{"compound": "chalcopyrite magnesium silicon nitride", "space_group": "I-42d, tetragonal", "system": "+2.25% equibiaxial strain in (001)", "method": "MACE-MPA-0 (machine-learned potential)", "energy relative to the unstrained cell [meV/atom]": 4.766, "mean in-plane stress, positive in tension [GPa]": 3.154}
{"compound": "Sn4PtTe10", "space_group": "P-3m1", "method": "HSE06 hybrid DFT", "theoretical band gap [eV]": 0.00}
{"compound": "Na2PtO2", "space_group": "Immm, orthorhombic", "system": "(001) plane strained biaxially by +2.4%, remaining dimensions unchanged", "method": "TPSS", "theoretical band gap [eV]": 1.36}
{"compound": "YFe5", "space_group": "P6/mmm, hexagonal", "method": "WC", "net moment [μB per atom]": 1.46}
{"compound": "TiReS2Se2", "space_group": "P3m1, trigonal", "system": "with the lattice vectors of SnReS2Se2", "method": "rev-vdW-DF2", "net moment [μB per atom]": 0.03}
{"compound": "layered Li2MnO3", "space_group": "C2/m, monoclinic", "system": "uniaxially strained by -1.5% along [100]", "method": "DFT (PBEsol)", "remark": "not the ground state", "longest distance from O to its first shell of neighbours [Å]": 2.133, "mean transverse strain [%]": 0.299}
{"compound": "Fe2PtNi", "space_group": "Cmmm", "method": "DFT (PBEsol)", "energy of formation [eV per atom]": -0.11}
{"compound": "CdHgS2", "space_group": "R3m", "method": "PET-OMAD-S (machine-learned potential)", "volume [Å³ per atom]": 25.0}
{"compound": "O3-NaCoO2", "space_group": "R-3m", "system": "+3% uniaxial strain along [1-100]", "method": "DFT (PBEsol)", "remark": "doubtful", "theoretical smallest direct gap [eV]": 0.869}
{"compound": "In3O4", "space_group": "Fd-3m, cubic", "method": "r²SCAN+rVV10", "volume [Å³ per atom]": 14.1}
{"compound": "ordered Sr0.5Ba0.5HfO3", "space_group": "P4/mmm, tetragonal", "method": "DFT (PBEsol)", "lattice constant a [Å]": 4.133, "lattice constant c [Å]": 8.266, "density [g/cm³]": 7.971, "mean distance to the nearest neighbour [Å]": 2.229}
{"compound": "CuAsBr4", "space_group": "C2/m", "method": "MACE-MPA-0+D3(BJ) (machine-learned potential)", "volume [Å³ per atom]": 26.5}
{"compound": "ordered Al0.125In0.125Ga0.75As", "space_group": "I-42m, tetragonal", "system": "uniaxially strained by -0.5% along [100]", "method": "DFT-LDA", "lattice constant c [Å]": 22.72, "density [g/cm³]": 5.298, "mean distance to the nearest neighbour [Å]": 2.444, "shortest distance from Al to its first shell of neighbours [Å]": 2.434, "longest distance from Al to its first shell of neighbours [Å]": 2.434, "mean transverse strain [%]": 0.162}
{"compound": "Zn2CdO3", "space_group": "Cmc2_1, orthorhombic", "system": "+2% equibiaxial strain in (001)", "method": "DFT (PBE)", "lowest optical phonon at the zone centre (negative if imaginary) [cm⁻¹]": 76.83}
{"compound": "RuOCl2", "system": "free-standing 2D crystal, in-plane strain: +2%, biaxial", "method": "DFT (PBE)", "lowest optical phonon at the zone centre (negative if imaginary) [cm⁻¹]": 129.0}
{"compound": "HgPbS2", "space_group": "P4/mmm, tetragonal", "method": "PBE+D3(BJ)", "density of states within about 0.2 eV of the Fermi level [states/eV per atom]": 0.216, "mean Fermi velocity [10⁵ m/s]": 7.203}
{"compound": "gallium phosphide (GaP)", "space_group": "R-3m, rhombohedral", "method": "r2SCAN meta-GGA", "volume [Å³ per atom]": 20.3, "lab value": "GaP (F-43m): volume = 20.24 Å³/atom (diffraction)"}
{"compound": "ordered Mg0.5Zn0.5Se", "space_group": "R-3m, rhombohedral", "method": "PET-MAD-S 1.6 (machine-learned potential)", "remark": "without LO-TO splitting", "top optical phonon [cm⁻¹]": 276}
{"compound": "PbI2", "space_group": "P42/mnm", "method": "DFT (PBEsol)", "mean electronic relative permittivity": 6.409, "long-wavelength refractive index (mean over directions)": 2.532, "lab value": "PbI2 (P-3m1): electronic permittivity = 7.2 (single crystal, in the basal plane, 300 K, spectroscopic ellipsometry), refractive index = 2.7"}
{"compound": "wurtzite AlP", "space_group": "P63mc", "method": "MACE-MPA-0 (machine-learned potential)", "transverse speed of sound in a polycrystal [km/s]": 4.313, "elastic Debye temperature [K]": 521.4, "lab value": "AlP (F-43m): Debye temperature = 687 K (300 K)"}
{"compound": "Sr2PbZrO6", "space_group": "Fm-3m, cubic", "method": "r2SCAN meta-GGA", "volume [Å³ per atom]": 14.7}
{"compound": "MgBi2O5", "space_group": "Cmcm, orthorhombic", "system": "P = 9 GPa", "method": "DFT (PBEsol)", "longest distance from O to its first shell of neighbours [Å]": 2.461, "change in volume [%]": -7.474}
{"compound": "TiHf2NbO8", "space_group": "P2", "system": "+1.5% uniaxial strain along [010], other dimensions held", "method": "DFT (PBEsol)", "mean distance to the nearest neighbour [Å]": 2.008, "shortest distance from O to its first shell of neighbours [Å]": 1.975, "longest distance from O to its first shell of neighbours [Å]": 2.101}
{"compound": "FeNi2", "space_group": "Cmmm, orthorhombic", "method": "DFT (PBE)", "energy of formation [eV per atom]": -0.08}
{"compound": "ZrVC2", "space_group": "P4/mmm, tetragonal", "method": "DFT (PBE)", "density of states within about 0.2 eV of the Fermi level [states/eV per atom]": 0.471, "mean Fermi velocity [10⁵ m/s]": 4.076}
{"compound": "ordered Ge0.25Si0.75", "space_group": "R-3m, rhombohedral", "method": "DFT (PBEsol)", "theoretical band gap [eV]": 0.31}
{"compound": "cobalt(II) selenide (CoSe)", "space_group": "Cmcm, orthorhombic", "system": "-2% equibiaxial strain in (001)", "method": "MACE-MPA-0 (machine-learned potential)", "volume [Å³ per atom]": 14.7, "lab value": "unstrained CoSe (P63/mmc): volume = 15.12 Å³/atom (diffraction)"}
{"compound": "ScIn2P2Sb", "space_group": "P-6m2, hexagonal", "method": "MACE-MPA-0 (machine-learned potential)", "remark": "doubtful: it includes the strain energy of another functional's geometry", "energy of formation [eV per atom]": -0.05}
{"compound": "zinc arsenide (Zn3As2)", "space_group": "Pn-3m, cubic", "system": "P = 1.5 GPa", "method": "PW91", "theoretical band gap [eV]": 0.00, "lab value": "Zn3As2 (α) at ambient pressure: band gap = 0.93 eV (298 K)"}
{"compound": "B1 cesium chloride", "method": "DFT (PBEsol)", "static permittivity": 6.0, "lab value": "CsCl (phase not stated): static permittivity = 7.2 (single crystal, low frequency)"}
{"compound": "Fe3AuNi8", "space_group": "Pmmm", "method": "r2SCAN meta-GGA", "remark": "doubtful", "net moment [μB per atom]": 1.27}
{"compound": "Fe4Co3Ni", "space_group": "Im-3m, cubic", "system": "uniaxially strained by -1% along [111]", "method": "PET-OMat-S (machine-learned potential)", "volume [Å³ per atom]": 11.4}